When PrRhNiSnSb in P4/nmm, #129 is calculated with PBEsol+SOC (remark: doubtful: the average over energy may be far from the value at the Fermi level itself, and can even change the other way), the N(E) within ~0.2 eV of E_F is 2.175 states/eV per atom. When K2MnS2 in Ibam, #72 (+1.5% uniaxial strain along [100], other dimensions held) is calculated with PBEsol, the CBM effective mass is 3.87 m₀. When TaMo2CN2 in P3m1, #156 is calculated with MS2, the computed E_gap is 0.00 eV. When Ca2GeSe4 in Cmmm, #65 (on the lattice of Ca2SnSe4) is calculated with LDA, the computed E_gap is 0.00 eV. When CaZrNb2O8 in I-4m2, #119 is calculated with HSE06, the atomic volume is 13.8 Å3/atom. When Be3CdHg3S7 in R3m, #160 (+1% uniaxial strain along [0001], other dimensions held) is calculated with PBEsol, the strain-induced change in total energy is 0.931 meV/atom and the applied uniaxial stress (σ > 0 for tension) is 1.605 GPa. We ran SCAN+rVV10 on In2S2Se in R-3m (on the lattice of Sb2S2Se) and found that its computed direct gap E_g,dir is 1.083 eV. When ScNbO4 in I41/a, #88 is calculated with HSE06, the computed E_gap is 5.05 eV. Experimentally, ScNbO4 (monoclinic wolframite-type, P2/c) has a band gap of 4.8 eV (powder, UV-vis diffuse reflectance). We ran HSE06 on Na2FeC5N6H4O3 in Pnnm, #58 (-1% biaxial strain in the (001) plane) and found that its computed direct gap E_g,dir is 4.028 eV and its hole effective mass (harmonic mean over directions) is 4.395 m₀. Experimentally, unstrained Na2FeC5N6H4O3 (Pnnm) has an optical gap of 2.5 eV (single crystal, along c, 100 K, polarized absorption). We ran HSE06 on AgGe2Te3 in C2/m, #12 (Immm order) and found that its N(E) within ~0.4 eV of E_F is 0.349 states/eV per atom. We ran LDA on SrZrSeO6 in P312, #149 and found that its computed direct gap E_g,dir is 2.130 eV. We ran r2SCAN on NaCuMnSe2 in Cm (-1.6% biaxial strain in the (001) plane) (remark: doubtful) and found that its hole effective mass (harmonic mean over directions) is 0.435 m₀. We ran r2SCAN on kotulskite (PdTe) (+2.25% shear strain between [0001] and [1-100]) and found that its N(E) within ~0.2 eV of E_F is 0.502 states/eV per atom, its Fermi velocity averaged over the Fermi surface is 5.903 10⁵ m/s, its strain-induced change in total energy is 0.572 meV/atom and its shear stress σ_s is 0.368 GPa. We ran rev-vdW-DF2 on CuSn3Zn2O6 in Cmm2 and found that its highest spin moment of any atom is 0.518 Bohr magnetons. When tetragonal WO3 in P4/ncc, #130 (-1.5% uniaxial strain along [001]) is calculated with HSE06 (remark: doubtful: the cell's symmetry or starting geometry may have kept it from a lower structure), the computed E_gap is 1.70 eV. As measured, unstrained WO3 (monoclinic I (γ), P21/c) has a band gap of 2.71 eV (quasi-cubic-like crystals, nearly equal {002}, {200}, {020} facets). We ran MACE-MPA-0 (machine-learned potential) on Mn3CoRuGe3 in P6322, #182 and found that its atomic volume is 13.7 Å3/atom.